{"compound": "cubic Cd₃HgTe₄", "space_group": "P4̄3m, no. 215", "method": "LDA", "Voigt–Reuss–Hill shear modulus [GPa]": 15.10, "modulus of elasticity (Hill average) [GPa]": 40.78, "C11 [GPa]": 57.62, "C12 [GPa]": 39.37, "C44 [GPa]": 21.16}
{"compound": "cubic CoNiAl₂", "space_group": "Fm3̄m, no. 225", "method": "MACE-MPA-0 (machine-learned potential)", "Voigt–Reuss–Hill shear modulus [GPa]": 82.98, "modulus of elasticity (Hill average) [GPa]": 215.3, "C11 [GPa]": 239.4, "C12 [GPa]": 145.7, "C44 [GPa]": 121.6, "Hill-averaged Poisson ratio": 0.297}
{"compound": "rock-salt InN", "space_group": "Fm-3m", "method": "AM05", "Voigt–Reuss–Hill shear modulus [GPa]": 102.1, "modulus of elasticity (Hill average) [GPa]": 256.2, "C11 [GPa]": 278.8, "C12 [GPa]": 122.1, "C44 [GPa]": 121.9, "Hill-averaged Poisson ratio": 0.255}
{"compound": "tetragonal InGaN₂", "space_group": "P4̄m2, no. 115", "method": "SevenNet-0 (machine-learned potential)", "Voigt–Reuss–Hill shear modulus [GPa]": 64.62, "modulus of elasticity (Hill average) [GPa]": 168.1, "C11 [GPa]": 243.8, "C12 [GPa]": 54.71, "C13 [GPa]": 115.8, "C33 [GPa]": 205.7}
{"compound": "indium(III) antimonide (InSb)", "system": "cell parameters taken from GaSb", "method": "PBEsol+D3(BJ)", "Voigt–Reuss–Hill shear modulus [GPa]": 14.90, "modulus of elasticity (Hill average) [GPa]": 42.74, "C11 [GPa]": 120.1, "C12 [GPa]": 102.7, "C44 [GPa]": 21.40, "experiment": "unstrained InSb (F-43m): shear modulus = 23 GPa (isotropic average), C44 = 30.2 GPa (single crystal, 300 K); unstrained InSb (zinc blende, F-43m): C11 = 66.08 GPa (300 K); unstrained InSb (zincblende, F-43m): Young's modulus = 61.9 GPa (isotropic polycrystal average), C12 = 36.7 GPa (298 K)"}
{"compound": "hexagonal In₂GaAlSe₆", "space_group": "P6̄m2, no. 187", "method": "MACE-MPA-0 (machine-learned potential)", "Voigt–Reuss–Hill shear modulus [GPa]": 13.57, "modulus of elasticity (Hill average) [GPa]": 37.76, "C11 [GPa]": 77.78, "C12 [GPa]": 68.36, "C13 [GPa]": 32.43, "C33 [GPa]": 97.71}
{"compound": "nickel (Ni)", "method": "PET-OMat-S (machine-learned potential)", "Voigt–Reuss–Hill shear modulus [GPa]": 93.10, "modulus of elasticity (Hill average) [GPa]": 242.8, "C11 [GPa]": 283.6, "C12 [GPa]": 168.2, "C44 [GPa]": 128.3, "Hill-averaged Poisson ratio": 0.304, "experiment": "shear modulus = 77 GPa, Young's modulus = 207 GPa, C11 = 245 GPa (single crystal, 300 K), C12 = 147.3 GPa (cubic, single crystal, 298 K), C44 = 130.9 GPa (single crystal, 4 K, 10 MHz pulse-echo), Poisson's ratio = 0.31 (293 K)"}
{"compound": "SiGe", "space_group": "P3m1", "method": "GFN1-xTB (tight binding)", "Voigt–Reuss–Hill shear modulus [GPa]": 37.65, "modulus of elasticity (Hill average) [GPa]": 96.88, "C11 [GPa]": 133.5, "C12 [GPa]": 51.97, "C13 [GPa]": 40.19, "C33 [GPa]": 149.2}
{"compound": "WSO6", "space_group": "P4/mmm", "method": "PET-OMat-S (machine-learned potential)", "Voigt–Reuss–Hill shear modulus [GPa]": 113.0, "modulus of elasticity (Hill average) [GPa]": 272.3, "C11 [GPa]": 444.0, "C12 [GPa]": 25.24, "C13 [GPa]": -0.82, "C33 [GPa]": 448.0}
{"compound": "monoclinic SnGe₇Si₄", "space_group": "Cm, no. 8", "method": "GFN1-xTB (tight binding)", "Voigt–Reuss–Hill shear modulus [GPa]": 33.73, "modulus of elasticity (Hill average) [GPa]": 87.58}
{"compound": "hexagonal SiSn", "space_group": "P6₃mc, no. 186", "method": "PW91", "Voigt–Reuss–Hill shear modulus [GPa]": 36.25, "modulus of elasticity (Hill average) [GPa]": 89.37, "total energy with respect to the P3m1 structure [meV/atom]": 36.57, "Hill-averaged Poisson ratio": 0.233, "empirical Vickers hardness estimate [GPa]": 5.474, "longitudinal sound velocity v_l (polycrystalline) [km s⁻¹]": 4.917}
{"compound": "WMoS2Te2", "space_group": "P-6m2", "method": "LDA", "Voigt–Reuss–Hill shear modulus [GPa]": 41.16, "modulus of elasticity (Hill average) [GPa]": 100.8, "C11 [GPa]": 184.1, "C12 [GPa]": 64.24, "C13 [GPa]": 16.17, "C33 [GPa]": 70.10}